Simulation summary

compound, symmetry, theory, energy of formation [eV/atom], measured
rock-salt ScS, -, r2SCAN+rVV10, -2.15, "formation enthalpy -413 kJ/mol (powder, 298 K, mass-loss Knudsen effusion)"
PaCP, P4/nmm, DFT (r2SCAN), -0.57, -
MgGa2Se4, P-3m1, r2SCAN+rVV10, -0.92, -
BaHBr, "P4/nmm, No. 129", r2SCAN+rVV10, -1.69, -
Ag₃Sn, "P6₃/mmc, No. 194", DFT (r2SCAN), 0.02, "Ag3Sn (ε, Pmmn): formation enthalpy -16.7 kJ/mol (298 K, nominal composition Ag0.744Sn0.256, tin solution calorimetry)"
Sc₄Ni₃, "I4/mmm, No. 139", DFT (r2SCAN), -0.39, -
NaMgSc(CN₂)F₄, "Pnma, No. 62", DFT (r2SCAN), -2.59, -
Ba₂PdSiC₆, "P-6m2, No. 187", DFT (r2SCAN), -0.33, -
Cs₂SiOTe₂, "P2₁/m, No. 11", DFT (r2SCAN), -1.48, -
Cr₈Al₃B₆, "Cmmm, No. 65", DFT (r2SCAN), -0.36, -
Pt₂TiGa, "P6₃/mmc, No. 194", r2SCAN+rVV10, -0.89, -
NaOH·2H₂O, "Pmm2, No. 25", r2SCAN+rVV10, -1.15, -
Ca₂Tl, "P6₃/mmc, No. 194", DFT (r2SCAN), -0.40, -
Ce₃AlN, "Pm-3m, No. 221", DFT (PBEsol), -0.73, -
Zr₂Ti₂Cu₃, "P6/mmm, No. 191", DFT (PBE), -0.13, -
BaZn2Sb2, I4/mmm, r2SCAN+rVV10, -0.61, -
Li₂MgGe₃, "I4₁/amd, No. 141", DFT (r2SCAN), -0.17, -
Zr₂NbCN₂, "I4/mmm, No. 139", DFT (r2SCAN), -1.49, -
LiNbMoO₆, "R3, No. 146", DFT (r2SCAN), -2.45, -
BaSe, "Cmcm, No. 63", r2SCAN+rVV10, -2.28, "BaSe (cubic, Fm-3m): formation enthalpy -364 kJ/mol"
Re3B2C, P3m1, DFT (r2SCAN), -0.25, -
BaB₂C₆, "Fmm2, No. 42", DFT (r2SCAN), -0.23, -
KBaNbO₄, "Aem2, No. 39", hybrid DFT (HSE06), -2.69, -
NiV₃S₆, "P-1, No. 2", DFT (r2SCAN), -1.01, -